Computed values

With PBEsol, we obtain for trigonal Cd₂F₆Hg in #164 (-1.5% (0001) biaxial strain) a computed min. direct gap of 1.885 eV. Calculations on CdZn2Sc2O6 in R3m with PBE yield a computed min. direct gap of 1.292 eV. Measurements on unstrained FeSi (cubic FeSi (B20), P213) find a smallest direct gap of 0.07 eV (single crystal, 7 K, spectroscopic ellipsometry). Calculations on naquite (iron monosilicide) (-0.5% (111) biaxial strain) with PBE (remark: doubtful: the gap is so narrow that the bands may be crossed or inverted) yield a computed min. direct gap of 0.157 eV. Calculations on rhombohedral CuK₅Sb₂ in #166 (-1.2% (0001) biaxial strain) with LDA yield a computed min. direct gap of 1.213 eV. Calculations on tetragonal Hf₂O₈TiZr in #82 with PBE yield a computed min. direct gap of 3.624 eV. With PBE0@PBE, we obtain for Ruddlesden-Popper barium orthostannate in #139 a computed min. direct gap of 5.492 eV. With HSE06, we obtain for monoclinic HfO₈Ti₂Zr in #6 a computed min. direct gap of 4.571 eV. With GW (G0W0@PBE), we obtain for trigonal AlN₃ScY in #156 (+0.5% (0001) biaxial strain) a computed min. direct gap of 2.323 eV. Experimentally, GaN (P63mc) has a band gap of 3.39 eV (wurtzite, 298 K). With r2SCAN, we obtain for gallium nitride a computed min. direct gap of 2.511 eV. Experiment gives unstrained MgTe4Zn3 (alloy, F-43m) a band gap of 2.4 eV (UV-vis-NIR transmittance). With r²SCAN+D3(BJ), we obtain for trigonal MgTe₄Zn₃ in #156 (lattice parameters set to CdZn₃Te₄ values) a computed min. direct gap of 1.674 eV. Calculations on cubic O₆PbSrTi₂ in #225 with PW91 yield a computed min. direct gap of 1.869 eV. Calculations on smithsonite (ZnCO3) in R-3c (-3% biaxial strain in the (10-10) plane, other dimensions held) with LDA yield a computed min. direct gap of 4.525 eV.